First-principles data

compound  space group  system  functional  remark  atomic volume [A^3/atom]  observed
Co1 Ir1 V6  I4/mmm  -  DFT (PBEsol)  -  12.7  -
CaPdBN  P4/nmm  +3% biaxial strain in the (110) plane  r2SCAN meta-GGA  -  14.2  -
Fe7 Pd3  C2/m  NSP calculation  DFT (PBEsol)  -  11.3  -
Co1 Fe3  Immm  -  DFT (PBEsol)  -  11.0  -
Ge3Si5C8  P3m1  -  rev-vdW-DF2  -  11.8  -
C₄H₆N₂S₂Sn  Pmmn  -  r2SCAN+D3(BJ)  -  13.6  volume = 13.92 Å³/atom (174 K, diffraction)
As4 In7 P1 Sb2  R3m  -  r2SCAN meta-GGA  -  30.0  -
Ba4 Ni1 Pt1  C2/m  -  BEEF-vdW  -  45.7  -
Co3 Mn1 Ni3 Pt1  Amm2  -  DFT (PBEsol)  -  11.3  -
Cr3Co  Pm-3n  -  DFT-LDA  doubtful  10.5  -
Br1 Cs2 F3 Pd1  Amm2  (001) in-plane biaxial strain of -2.25%  r2SCAN meta-GGA  -  25.6  -
alpha-As₂Te₃  -  +2% [001] uniaxial strain  rev-vdW-DF2  -  29.0  unstrained As2Te3 (C2/m): volume = 28.25 Å³/atom (diffraction)
Au2 Ba1 S3 Se1 Si1  C2  C2 chemical order, 40% hetero-pairs  HSE06 hybrid DFT  -  25.8  -
CB4Cl6O  R3m  at 2 GPa  r2SCAN+D3(BJ)  -  18.8  CB4Cl6O (R3m) at ambient pressure: volume = 22.69 Å³/atom (292 K, diffraction)
Co1 Mn2 Zn1  F4̄3m  -  DFT (PBEsol)  not the ground state  11.9  -
α-Li₃N  -  -  DFT (PBEsol)  -  10.9  volume = 11.36 Å³/atom (diffraction)
H-type La₂Si₂O₇  -  -  DFT (PBEsol)  -  13.0  volume = 13.17 Å³/atom (diffraction)
Ag1 Ni1 S2  P6₃/mmc  (0001) in-plane biaxial strain of +2.25%  rMS-RPBEl  -  18.3  -
Al7 Co1 Ta2 Ti2  Imm2  (001) in-plane biaxial strain of -0.5%  PET-OMat-S (machine-learned potential)  -  15.4  -
ordered Al₀.₅Ga₀.₅Sb₀.₇₅As₀.₂₅  P3m1  -  DFT (PBEsol)  -  27.3  -
orthorhombic Ni₄B₃  -  6 GPa  PET-OMAD-S (machine-learned potential)  -  8.0  Ni4B3 (Pnma) at ambient pressure: volume = 8.36 Å³/atom (diffraction)
Cl1 F5 K3 Rh1  Cm  -  r2SCAN+SOC  -  21.1  -
Li1 S1  P6₃/mmc  -  r2SCAN meta-GGA  -  16.3  -
Al1 Cr2 O6 Sc1  R3  +0.8% [0001] uniaxial strain  r2SCAN meta-GGA  -  9.9  -